First-principles data

| Compound | Space group | Case | Method | Remark | Computed band gap [eV] | experimental value |
|---|---|---|---|---|---|---|
| ZrTiSi$_{2}$(010) surface | Pmc2$_{1}$ | 5.1 Å film | DFT-LDA | - | 0.0 | - |
| Ba$_{5}$SrGaBiO$_{2}$ | Pmm2 | - | GGA-PBE | - | 0.0 | - |
| hcp Co(0001) surface | - | 12.1 Å film | LDA (VWN) | - | 0.0 | bulk Co (P63/mmc): band gap = 0 eV (a metal, no gap) |
| SrCaSTe | R3m | - | PBE+D3(BJ) | - | 1.5 | - |
| CsMn$_{2}$P$_{2}$(101) surface | I4/mmm | 7.3 Å film | revPBE | - | 0.0 | - |
| Bi$_{2}$Br$_{2}$ClI$_{3}$ | - | two-dimensional structure | HSE06@PBE | - | 3.5 | - |
| BiSbSe2Te | R3m | sheet, 2 layers | HSE | - | 0.9 | bulk BiSbSe2Te (alloy, R-3m): band gap = 0.26 eV (5 K, onset of infrared transmittance) |
| CdZn$_{2}$O$_{3}$ | R3 | - | GGA-PBEsol | - | 0.2 | - |
| Bi3SbTe6 | Cm | - | PBE+D3(BJ) | doubtful: the gap is so narrow that the bands may be crossed or inverted | 0.1 | - |
| ScAlO$_{3}$ | R-3c | - | HSE | - | 5.7 | - |
| w-BN(11-20) surface | P6$_{3}$mc | 12.7 Å film | HSE06@PBE | - | 5.4 | bulk BN (h-BN, P63/mmc): band gap = 6.1 eV |
| MoNi | - | (001) film, about 11 Å thick ({001} on the underlying tetragonal axes), with Nb for the outermost Mo | GGA-PBEsol | - | 0.0 | - |
| Ge$_{2}$BiSbTe$_{5}$ | Cm | - | WC | doubtful: the gap is so narrow that the bands may be crossed or inverted | 0.1 | - |
| Ag(10-11) surface | R-3m | 9.8 Å film | SCC-DFTB (tight binding) | - | 0.0 | bulk Ag (Fm-3m): band gap = 0 eV (a metal, no gap) |
| rhombohedral Sb$_{2}$Se$_{3}$ | - | two-dimensional structure, 2 layers | HSE06+D3(BJ) | doubtful: the step to a band edge, which was taken from another method's bands, may not hold here | 0.5 | bulk Sb2Se3 (phase not stated): band gap = 1.2 eV (direct, approximate) |
| BiSbS2I2 | Pmn21 | sheet, 1 layer | HSE | - | 2.4 | - |
| Pb$_{2}$SeTe(11-20) surface | R-3m | 9.0 Å film | GGA-PBE | - | 1.0 | bulk PbSe0.5Te0.5 (alloy, Fm-3m): band gap = 0.3 eV (300 K, optical gap) |
| TiW6 | Fmmm | - | GGA-PBE | - | 0.0 | - |
| Pb$_{2}$SSe(11-20) surface | P3m1 | 6.3 Å film | DFT-LDA | - | 0.4 | bulk PbS0.5Se0.5 (alloy, Fm-3m): band gap = 0.33 eV (300 K) |
| Zn$_{5}$S$_{2}$Se$_{2}$Te | I-4m2 | - | HSE | - | 2.0 | - |
| MgTe | P63mc | (10-10) surface, 12.0 Å film | PBE0@PBE | - | 3.4 | bulk MgTe (zincblende, F-43m): band gap = 3.4 eV (direct, low temperature) |
| ZrTi3O8 | Cmmm | - | HSE | - | 3.6 | - |
| chalcopyrite CaGeN$_{2}$(110) surface | - | 7.7 Å film | HSE06@PBE | - | 3.2 | - |
| RbO$_{3}$Br | R3m | - | r²SCAN | - | 4.4 | - |